First-principles data

Crystal	Symmetry	Case	Theory	Remark	Result	observed
ordered Ge0.5SiSn0.5C	#156	neutral Si antisite on the Sn site, 24-atom host supercell	AM05	-	density of states within about 0.4 eV of the Fermi level 0.120 states/eV per atom	-
Zr2CN	#123	neutral vacant Zr site (next to 4 C and 2 N), 32-atom host supercell	r²SCAN+SOC	-	density of states within about 0.4 eV of the Fermi level 0.211 states/eV per atom	-
ordered NbS0.5Te1.5	-	isolated sheet	r²SCAN	-	density of states within about 0.4 eV of the Fermi level 0.598 states/eV per atom	-
SnPb3Si4C5Ge3	Pm	-	DFT-LDA	-	density of states within about 0.4 eV of the Fermi level 0.203 states/eV per atom	-
Nb2CN	#44	S dopant on a N site, 1-in-8 replacement	r²SCAN	-	density of states within about 0.4 eV of the Fermi level 0.459 states/eV per atom	-
Zr2TiNiSi4	#6	Ga dopant on a Si site (10-fold site), 6.25% Ga doping	GGA-PBEsol	-	density of states within about 0.4 eV of the Fermi level 0.530 states/eV per atom	-
ordered SrPd2AsSb0.5P0.5	#99	-	LAK	-	density of states within about 0.4 eV of the Fermi level 0.413 states/eV per atom	-
CoNiO3	#148	-	DFT-LDA	-	density of states within about 0.4 eV of the Fermi level 0.620 states/eV per atom; spin polarisation near the Fermi level 24.68 %; largest spin moment on one atom 0.632 μB	-
rock-salt SnC	-	Ga dopant on a Sn site, 1-in-16 replacement	PBE+D3	doubtful	density of states within about 0.4 eV of the Fermi level 0.402 states/eV per atom	-
TiN	I4/mmm	neutral Ti vacancy, under +0.75% of biaxial strain in the (001) plane, 54-atom cell	r²SCAN	doubtful	density of states within about 0.4 eV of the Fermi level 0.362 states/eV per atom	-
ordered SnS0.5SeTe0.5	#156	(0001) biaxial strain ε∥ = -1%, ordered-cell indexing	PBE+D3	-	density of states within about 0.4 eV of the Fermi level 0.260 states/eV per atom	-
Pt4Bi7Sb	#146	-	SCAN	-	density of states within about 0.4 eV of the Fermi level 0.286 states/eV per atom	-
NbMo3Se8	#25	neutral vacant Mo site (site 3 of 3), 24-atom host supercell	r²SCAN	-	density of states within about 0.4 eV of the Fermi level 0.588 states/eV per atom	-
TiSb2	#140	neutral vacant Sb site, 24-atom host supercell	DFT-LDA	-	density of states within about 0.4 eV of the Fermi level 0.631 states/eV per atom	-
rock-salt BP	-	-	DFT-LDA	-	density of states within about 0.4 eV of the Fermi level 0.356 states/eV per atom	-
PtNiSi2	#6	neutral vacant Pt site (site 3 of 3), 24-atom host supercell	r²SCAN+rVV10	-	density of states within about 0.4 eV of the Fermi level 0.291 states/eV per atom	-
NbS2	#194	neutral S interstitial, 24-atom host supercell	r²SCAN	doubtful	density of states within about 0.4 eV of the Fermi level 0.407 states/eV per atom	-
Ba2NbTiO6	P4/mmm	-	PBEsol+U	-	density of states within about 0.4 eV of the Fermi level 0.200 states/eV per atom	-
TaSeTe	#160	-	PBE+D3(BJ)	doubtful	density of states within about 0.4 eV of the Fermi level 0.682 states/eV per atom	-
TaSi2	#153	-	r²SCAN	-	density of states within about 0.4 eV of the Fermi level 0.285 states/eV per atom	-
W6MoN7	#187	Cl dopant on a N site (site 2 of 4), 4.76% Cl doping	r²SCAN+D3(BJ)-ATM	doubtful: the cell isn't fully relaxed	density of states within about 0.4 eV of the Fermi level 0.480 states/eV per atom	-
Heusler TiCo2Sn	Fm-3m	-	PW91	-	density of states within about 0.4 eV of the Fermi level 0.469 states/eV per atom; largest spin moment on one atom 1.017 μB	ordered moment = 1.03 μB (for Co, Moment per Co)
ordered Si2.5Ge1.5C	#8	As dopant on a Ge site (site 2 of 3), 1-in-9 replacement	r²SCAN	-	density of states within about 0.4 eV of the Fermi level 0.111 states/eV per atom	-
ordered Sn0.125Si0.375Ge0.5	#156	Al dopant on a Sn site, 1-in-4 replacement	r²SCAN	-	density of states within about 0.4 eV of the Fermi level 0.068 states/eV per atom	-
Ta2W4CN5	Cm	O substituting for N (site 2 of 5), 20% O	GGA-PBEsol	-	density of states within about 0.4 eV of the Fermi level 0.331 states/eV per atom	-
Cu2OSe	#115	-	DFT-LDA	-	density of states within about 0.4 eV of the Fermi level 0.414 states/eV per atom	-
ordered PbGe2.5Si2.5	#156	-	DFT-LDA	-	density of states within about 0.4 eV of the Fermi level 0.077 states/eV per atom	-
CuO	#131	-	GGA-PBE	-	density of states within about 0.4 eV of the Fermi level 0.556 states/eV per atom	-
PdZn3	#187	neutral vacant Zn site (next to 12 Zn), 36-atom host supercell	GGA-PBEsol	-	density of states within about 0.4 eV of the Fermi level 0.348 states/eV per atom	-
LaPd5	#191	-	r²SCAN+SOC	-	density of states within about 0.4 eV of the Fermi level 0.668 states/eV per atom	-
fluorite-type LuH2	Fm-3m	neutral Lu vacancy, 24-atom cell	r²SCAN	doubtful: the average over energy may be far from the value at the Fermi level itself, and can even change the other way	density of states within about 0.4 eV of the Fermi level 0.180 states/eV per atom	-
Hf2Zr3NbN6	#156	-	GGA-PBEsol	-	density of states within about 0.4 eV of the Fermi level 0.285 states/eV per atom	-